[DFT (r2SCAN)] BAl3Sb4 (R3m): density = 4.496 g/cm³, mean distance to the nearest neighbour = 2.527 Å, lattice constant a = 4.212 Å, lattice constant c = 41.74 Å, mean distance from the B site to its 4 nearest neighbours = 2.469 Å
[r2SCAN+D4] ordered BiSbSe0.5S0.5Te2 (P2/m) (remark: doubtful: it includes the strain energy of another functional's geometry): energy of formation = -0.27 eV per atom
[DFT (r2SCAN)] CoCuAu8 (Cmmm) (remark: not the ground state): density = 17.15 g/cm³, mean distance to the nearest neighbour = 2.751 Å, lattice constant a = 3.980 Å, lattice constant b = 20.12 Å, lattice constant c = 4.106 Å, mean distance from the Au site to its 12 nearest neighbours = 2.882 Å
[DFT-PBEsol] B4PAs2Sb (R3m), +1% (11-20) biaxial strain: volume = 14.3 Å³ per atom
[PET-OMAD-S (machine-learned potential)] SrPtAl2Si (I4mm): shear modulus (Hill average) = 43.70 GPa, Young's modulus (Hill average) = 111.9 GPa, elastic constant C11 = 124.2 GPa, elastic constant C12 = 53.35 GPa, elastic constant C13 = 66.35 GPa, elastic constant C33 = 152.0 GPa
[DFT-PBEsol] LuGaO3 (Imma) (remark: without LO-TO splitting): top optical phonon = 698 cm⁻¹
[hybrid DFT (HSE06)] InVO2 (R-3m), +1.5% shear strain between [0001] and [1-100]: net moment = 0.50 μB per atom
[r2SCANh] CaSn2N2 (R-3m): calculated smallest direct gap = 2.040 eV
[DFT (r2SCAN)] BeCdSn2SbAs3 (Cm): volume = 26.5 Å³ per atom
[rVV10] CaPb3Te2Br4 (Pm): shear modulus (Hill average) = 11.22 GPa, Young's modulus (Hill average) = 28.99 GPa, highest zone-centre vibration of the computed cell = 185.1 cm⁻¹, energy of mixing from Pb2TeBr2 and Ca2TeBr2 in the R-3m structure = -0.188 meV/atom, Poisson's ratio (Hill average) = 0.291
[HSEsol] AuPd4 (I4/mmm): density of states within about 0.2 eV of the Fermi level = 0.793 states/eV per atom
[PET-OMat-S (machine-learned potential)] Ta (Im-3m), +1.2% uniaxial strain along [111]: energy relative to the unstrained cell = 0.893 meV/atom, uniaxial stress, positive in tension = 1.337 GPa
[B3PW91] AgCuHgSiS4 (I-4): calculated smallest direct gap = 1.825 eV
[DFT (r2SCAN)] CsCl-type CoGa: volume = 11.5 Å³ per atom [experiment: volume = 11.98 Å³/atom (diffraction)]
[DFT-PBEsol] ordered TaW0.5Mo0.5As2 (Amm2), in the unit cell of Ta2WMoP4: density of states within about 0.2 eV of the Fermi level = 0.365 states/eV per atom
[r2SCAN+D3(BJ)-ATM] ScAlO3 (P21/m): lowest optical phonon at the zone centre (negative if imaginary) = 123.9 cm⁻¹, mean electronic relative permittivity = 3.320, long-wavelength refractive index (mean over directions) = 1.822